Simulation summary

HSE06 predicts that a Sb-for-Sn substitution (SbSn) (6-fold site) in trigonal Sn$_{3}$As$_{2}$Se$_{6}$ (P$\bar{3}$) (substituted fraction x = 1/9) has a calculated largest E$_{g}$ near the Fermi energy of 0.266 eV and a calculated energy gap between occupied and unoccupied states of 0.000 eV. M11 predicts that monoclinic Sb$_{2}$AsS$_{2}$ (C2/m) has a calculated largest E$_{g}$ near the Fermi energy of 4.686 eV and a calculated energy gap between occupied and unoccupied states of 4.686 eV. HSE06 gives tetragonal Al$_{2}$Sm$_{2}$SrO$_{7}$ (I4/mmm) (remark: doubtful: the run may have ended in a false, metastable or unconverged electronic or spin state) a calculated largest E$_{g}$ near the Fermi energy of 1.699 eV and a calculated energy gap between occupied and unoccupied states of 0.000 eV. HSE06 gives a Cd-for-Mn substitution (CdMn) in monoclinic H$_{2}$MnPCO$_{6}$ (C2/m) (substituted fraction x = 1/4) a calculated largest E$_{g}$ near the Fermi energy of 4.470 eV, a calculated energy gap between occupied and unoccupied states of 4.470 eV, a M$_{tot}$ per cell of 15 Bohr magnetons and a maximum atom-resolved spin moment of 4.481 Bohr magnetons. LDA predicts that orthorhombic Al$_{4}$PAs$_{3}$ (Pmn2$_{1}$) has a calculated largest E$_{g}$ near the Fermi energy of 1.242 eV and a calculated energy gap between occupied and unoccupied states of 1.242 eV. DSH gives a P-for-Se substitution (PSe) (site 2 of 5) in trigonal Sn$_{4}$S$_{3}$Se$_{5}$ (P3m1) (substituted fraction x = 1/15) (remark: doubtful) a calculated largest E$_{g}$ near the Fermi energy of 0.780 eV and a calculated energy gap between occupied and unoccupied states of 0.780 eV. SCAN0 gives a neutral S interstitial (S$_{\mathrm{i}}$) in rhombohedral IrKS$_{2}$ (R$\bar{3}$m) (28-atom simulation cell) a calculated largest E$_{g}$ near the Fermi energy of 3.421 eV and a calculated energy gap between occupied and unoccupied states of 3.421 eV. PBEsol predicts that a Cu-for-Ag substitution (CuAg) in rhombohedral silver nitrate (R$\bar{3}$c) (substituted fraction x = 1/6) has a calculated largest E$_{g}$ near the Fermi energy of 0.736 eV and a calculated energy gap between occupied and unoccupied states of 0.736 eV. N12-SX predicts that a neutral vacancy on the O sublattice (VO) (site 3 of 3) in monoclinic SnMn$_{4}$O$_{8}$ (C2/m) (26-atom simulation cell) (remark: not the ground state) has a calculated largest E$_{g}$ near the Fermi energy of 2.007 eV, a calculated energy gap between occupied and unoccupied states of 2.007 eV, a M$_{tot}$ per cell of 32 Bohr magnetons and a maximum atom-resolved spin moment of 4.205 Bohr magnetons. MGGAC predicts that a Ga-for-Al substitution (GaAl) in orthorhombic AlMgNO (Pca2$_{1}$) (x_Ga = 6.25%) has a calculated largest E$_{g}$ near the Fermi energy of 3.895 eV and a calculated energy gap between occupied and unoccupied states of 3.895 eV. LMBJ predicts that a Cd-for-Ga substitution (CdGa) (site 2 of 3) in monoclinic Ga$_{5}$InPAs$_{5}$ (P2) (substituted fraction x = 1/10) has a calculated largest E$_{g}$ near the Fermi energy of 0.994 eV and a calculated energy gap between occupied and unoccupied states of 0.000 eV. AK13 predicts that orthorhombic Zn$_{8}$SeTe$_{7}$ (Pmm2) has a calculated largest E$_{g}$ near the Fermi energy of 2.092 eV and a calculated energy gap between occupied and unoccupied states of 2.092 eV. r2SCAN predicts that Ga substituting for Zn in MgZnS2 (P-4m2) (1 in 8) has a calculated largest E$_{g}$ near the Fermi energy of 2.388 eV and a calculated energy gap between occupied and unoccupied states of 0.036 eV. PBEsol predicts that a P-for-S substitution (PS) in orthorhombic MoWSSe$_{3}$ (Pmm2) (substituted fraction x = 1/8) has a calculated largest E$_{g}$ near the Fermi energy of 0.695 eV and a calculated energy gap between occupied and unoccupied states of 0.000 eV. r2SCAN+D3(BJ)-ATM predicts that a neutral H vacancy (site 4 of 4) in AgCN4H4 (P-1) (40-atom cell) has a calculated largest E$_{g}$ near the Fermi energy of 2.060 eV and a calculated energy gap between occupied and unoccupied states of 2.060 eV. HISS gives Bi2O2Se (I4/mmm) a calculated largest E$_{g}$ near the Fermi energy of 1.509 eV and a calculated energy gap between occupied and unoccupied states of 1.509 eV. HSE06 gives a Bi-for-Cu substitution (BiCu) in monoclinic Cu$_{2}$Na$_{3}$SbO$_{6}$ (C2/m) (substituted fraction x = 1/6) (remark: not the ground state; doubtful) a calculated largest E$_{g}$ near the Fermi energy of 2.083 eV. HSE06 gives a Nb-for-Si substitution (NbSi) in sinoite (disilicon dinitride oxide) (substituted fraction x = 1/16) a calculated largest E$_{g}$ near the Fermi energy of 2.648 eV, a calculated energy gap between occupied and unoccupied states of 2.124 eV and a M$_{tot}$ per cell of 1 Bohr magnetons. HSE06 predicts that an Au-for-Ag substitution (AuAg) in orthorhombic Ag$_{2}$LiRbBr$_{4}$ (I222) (substituted fraction x = 1/8) has a calculated largest E$_{g}$ near the Fermi energy of 3.029 eV and a calculated energy gap between occupied and unoccupied states of 3.029 eV. Measurements on undoped Ta2O5 (phase not stated) find a band gap of 4.2 eV (300 K). HSE06 predicts that Ce substituting for Ta in Ta2O5 (Pmmn) (12.5% Ce) has a calculated largest E$_{g}$ near the Fermi energy of 2.705 eV and a calculated energy gap between occupied and unoccupied states of 0.000 eV. HISS predicts that a neutral vacancy on the Cr sublattice (VCr) (4-fold site) in triclinic CrRbCl$_{3}$ (P$\bar{1}$) (30-atom simulation cell) (remark: not the ground state; doubtful) has a calculated largest E$_{g}$ near the Fermi energy of 3.039 eV. HSE06 predicts that Ga2Al2P3Sb (Pm) has a calculated largest E$_{g}$ near the Fermi energy of 1.140 eV and a calculated energy gap between occupied and unoccupied states of 1.140 eV. TASK gives a S-for-O substitution (SO) (site 2 of 3) in monoclinic GaBi$_{3}$O$_{6}$ (P2$_{1}$/c) (substituted fraction x = 1/24) a calculated largest E$_{g}$ near the Fermi energy of 3.026 eV and a calculated energy gap between occupied and unoccupied states of 3.026 eV. r2SCAN gives C substituting for Ga (5-fold site) in Ga2GeO5 (Pnnm) (1 in 8) (remark: doubtful) a calculated largest E$_{g}$ near the Fermi energy of 1.781 eV. In experiments on undoped SrTiO3 (cubic perovskite, Pm-3m), the band gap is 3.2 eV. WC predicts that Mn substituting for Ti in cubic SrTiO3 (Pm-3m) (1 in 8) has a calculated largest E$_{g}$ near the Fermi energy of 1.420 eV and a calculated energy gap between occupied and unoccupied states of 1.420 eV. HSE06 predicts that an As-for-S substitution (AsS) (site 4 of 7) in orthorhombic Zn$_{3}$Cd$_{4}$S$_{7}$ (Imm2) (substituted fraction x = 1/14) has a calculated largest E$_{g}$ near the Fermi energy of 1.543 eV and a calculated energy gap between occupied and unoccupied states of 0.000 eV. r2SCAN predicts that a neutral Mg vacancy (site 2 of 2) in Mg3GeSi4N8 (C2) (32-atom cell) has a calculated largest E$_{g}$ near the Fermi energy of 1.091 eV and a calculated energy gap between occupied and unoccupied states of 1.091 eV. RS-DDH predicts that a Si-for-Al substitution (SiAl) in orthorhombic AlMnF$_{5}$ (Cmcm) (substituted fraction x = 1/6) (remark: doubtful: the k-mesh, or the interpolation on it, may be too coarse) has a calculated largest E$_{g}$ near the Fermi energy of 5.765 eV. Experimentally, SnO2 (P42/mnm) has a band gap of 3.7 eV (n-type). DD-r2SCANH gives an Ir-for-Sn substitution (IrSn) in cubic tin dioxide (Pa$\bar{3}$) (substituted fraction x = 1/8) (remark: doubtful: the run may have ended in a false, metastable or unconverged electronic or spin state) a calculated largest E$_{g}$ near the Fermi energy of 0.807 eV, a calculated energy gap between occupied and unoccupied states of 0.000 eV and a maximum atom-resolved spin moment of 0.661 Bohr magnetons. HSE06 predicts that a Sn-for-P substitution (SnP) in tetragonal Ag$_{5}$PO$_{4}$Se (P4/nmm) (substituted fraction x = 1/4) has a calculated largest E$_{g}$ near the Fermi energy of 1.172 eV and a calculated energy gap between occupied and unoccupied states of 0.000 eV. Measurements on undoped Cs3Bi2Cl9 (Pnma) find an optical gap of 3.02 eV (UV-vis absorption). HSE06 predicts that Cd substituting for Bi in Cs3Bi2Cl9 (P321) (1 in 4) has a calculated largest E$_{g}$ near the Fermi energy of 3.707 eV, a calculated energy gap between occupied and unoccupied states of 0.034 eV and a maximum atom-resolved spin moment of 0.083 Bohr magnetons. HISS predicts that Sr2H3NO6 (P-62m) has a calculated largest E$_{g}$ near the Fermi energy of 5.891 eV and a calculated energy gap between occupied and unoccupied states of 5.891 eV.